Computed values

Crystal & Symmetry & System & experimental value & Functional & Remark & Result \\
\hline
Ni6In2SnSb & P-6m2 & - & - & HSE06 & - & calculated bandgap 0.00 eV \\
AgLi2LaBi2 & P-3m1 & - & - & r²SCAN & - & elastic tensor component C13 26.81 GPa; elastic tensor component C33 80.76 GPa; elastic tensor component C44 15.47 GPa; Poisson's ratio (Hill) 0.356; polycrystalline P-wave velocity 2.907 km/s; polycrystalline transverse sound velocity 1.373 km/s \\
Si5Ge6C & P3m1 & - & - & r²SCAN & - & heat of formation 0.22 eV per atom \\
Ti8C2N3 & C2/m & at p = 12 GPa & - & GFN1-xTB (tight binding) & - & mean atomic volume 10.9 Å^3/atom \\
C26H12Cl4GaS14 & P21/m & - & - & TM & - & calculated bandgap 0.00 eV \\
Al6AsP5 & Cm & - & - & r²SCAN & - & direction-averaged hole mass mh (harmonic mean) 0.348 m_e \\
Pt10CuNi & P2/m & - & - & r²SCAN & doubtful & DOS within ~0.4 eV of EF 0.907 states/eV per atom; highest spin magnetic moment among all atomic sites 1.221 μB \\
PbSrTi2O6 & P4/mmm & at p = 4 GPa & - & r²SCAN & doubtful & direction-averaged hole mass mh (harmonic mean) 1.383 m_e \\
BiMnF6 & R-3 & - & - & PBEsol+DMFT & - & largest local d moment surviving at long times in the paramagnet 3.909 μB; highest instantaneous on-site magnetic moment of the d electrons 3.955 μB \\
SrHg2Ga2 & P4/nmm & +1% biaxial strain in the (110) plane & - & PET-OMat-S (machine-learned potential) & - & mean atomic volume 25.3 Å^3/atom \\
LaN2 & Fm-3m & - & - & HSE06 & - & mean atomic volume 16.3 Å^3/atom \\
K2TeBrCl5 & I4mm & +1.2% [100] uniaxial strain & - & evGW0@r²SCAN & - & calculated bandgap 4.12 eV \\
CaCu2Ga & R-3m & - & - & PET-OMAD-S (machine-learned potential) & - & heat of formation -0.26 eV per atom \\
Ti3Co2Cu & P4/mmm & sheared by +2.25% between the [001] and [100] axes & - & r²SCAN & - & mean nearest-neighbour distance 2.550 angstrom; minimum first-shell distance around Co 2.533 angstrom; longest Co–X distance (X = first-shell neighbor) 2.591 angstrom \\
Te2SeSO8 & Cm & - & - & PBEsol & - & CBM effective mass 0.51 m_e \\
nickeline (NiAs) & P63/mmc & +1.5% biaxial strain in the (10-10) plane & unstrained NiAs (P63/mmc): volume 14.07 Å³/atom (diffraction) & PET-OMat-S (machine-learned potential) & - & mean atomic volume 14.6 Å^3/atom \\
Ti3Mn2Pd & P4/mmm & - & - & WC & doubtful: it includes the strain energy of another functional's geometry & heat of formation -0.45 eV per atom \\
Ge2SeTe & P21/m & +2.25% shear strain between [100] and [010] & - & GW (G0W0@PBE) & doubtful: the step to a band edge, which was taken from another method's bands, may not hold here & calculated smallest valence-to-conduction band gap at the same k-point 0.422 eV \\
Ta5W3N6 & C2/m & - & - & PET-OMat-S (machine-learned potential) & without LO-TO splitting & highest-frequency Γ mode without LO–TO splitting 650 1/cm \\
La4SnPTe2 & P2/m & - & - & PBEsol & - & mean atomic volume 31.6 Å^3/atom \\
delafossite LaCuO2 & - & (10-10) plane strained biaxially by +0.8% & - & DD-r²SCANH+SOC & - & calculated bandgap 4.51 eV \\
InPSTe2 & Imm2 & - & - & LDA & doubtful & DOS within ~0.2 eV of EF 0.367 states/eV per atom \\
GaAl2P3 & Cc & -2% uniaxial strain along [100] & - & r²SCAN & - & CBM effective mass 0.34 m_e \\
Sn2PtS6 & C2/m & (001) plane strained biaxially by -0.5% & - & DD-r²SCANH & - & calculated bandgap 2.38 eV \\